Computed values

At the r²SCAN+rVV10 level, Mg3Zn4S7 (space group Cm, No. 8) shows a calculated widest gap near the Fermi level of 3.111 eV and a calculated gap between filled and empty levels of 3.111 eV.
At the RS-DDH level, AuCoO2 (space group P6_3/mmc, No. 194) shows a calculated widest gap near the Fermi level of 1.086 eV and a calculated gap between filled and empty levels of 1.086 eV.
At the HSE06 hybrid DFT level, Zn substituting for Cd (site 1 of 2) in Cd2HgTe3 (space group Pmn21) (1 in 8) shows a calculated widest gap near the Fermi level of 0.893 eV and a calculated gap between filled and empty levels of 0.893 eV.
According to r²SCAN+D3(BJ), aluminum on the silicon site in ZnTiSiO5 (space group Cc, No. 9) (substitution level 1/4) has a calculated widest gap near the Fermi level of 2.334 eV and a calculated gap between filled and empty levels of 0.995 eV.
According to DSH, lithium on the silicon site (site 2 of 2) in kyanite (Al2SiO5) (space group P-1, No. 2) (substitution level 1/8) (remark: doubtful) has a calculated widest gap near the Fermi level of 4.668 eV. When undoped Al2SiO5 (kyanite, P-1) is measured, the band gap is 9.4 eV (300 K, normal-incidence specular reflectance).
At the HSEsol level, Pb8S4SeTe3 (space group P-1, No. 2) shows a calculated widest gap near the Fermi level of 0.891 eV and a calculated gap between filled and empty levels of 0.891 eV.
According to HSE06 hybrid DFT, a neutral sulfur vacancy in KFeSSe (space group P2, No. 3) (32-atom host supercell) has a calculated widest gap near the Fermi level of 2.171 eV, a calculated gap between filled and empty levels of 2.171 eV, a net spin moment of the cell of 0.000 μB and a largest spin moment on one atom of 3.719 μB.
According to r²SCAN+D3(BJ)+SOC, phosphorus on the selenium site in Cu3NbS3Se (space group R3m, No. 160) (substitution level 1/4) has a calculated widest gap near the Fermi level of 1.554 eV and a calculated gap between filled and empty levels of 0.000 eV.
According to DFT-LDA, Co substituting for Mg in MgTa2O6 (space group P42/mnm) (1 in 4) (remark: doubtful) has a calculated widest gap near the Fermi level of 0.563 eV. As measured, MgTa2O6 (P42/mnm) has an optical gap of 4.28 eV (at an unstated temperature, from the absorption edge in transmission, on a single crystal).
At the HSE06 hybrid DFT level, neutral tin on the lead site in Pb2SnS2Te (space group P-3m1, No. 164) (24-atom host supercell) shows a calculated widest gap near the Fermi level of 0.507 eV and a calculated gap between filled and empty levels of 0.507 eV.
At the MS0 level, bismuth on the magnesium site in MgZnSn2As4 (space group I-4, No. 82) (substitution level 1/5) shows a calculated widest gap near the Fermi level of 0.291 eV and a calculated gap between filled and empty levels of 0.000 eV.
According to r2SCAN meta-GGA, ordered Si0.5Ge0.5 (space group P1, No. 1) has a calculated widest gap near the Fermi level of 0.691 eV and a calculated gap between filled and empty levels of 0.691 eV. Experimentally, Si0.5Ge0.5 (alloy, amorphous) has an optical gap of 1.45 eV (film, hydrogenated a-Si,Ge:H, about 50 at.% Ge, glow discharge, Tauc plot).